Computed values

stannite-type copper zinc tin selenide
functional: RPBE
formation energy: -0.4 eV/atom
observed: Cu2ZnSnSe4 (I-4): formation enthalpy = -392 kJ/mol (calorimetry of direct synthesis from the elements)

monoclinic NdPO4 (neodymium orthophosphate) (P2_1/c, #14)
functional: HSE06
static relative permittivity: 11
observed: static permittivity = 10.3 (ceramic, microwave frequency)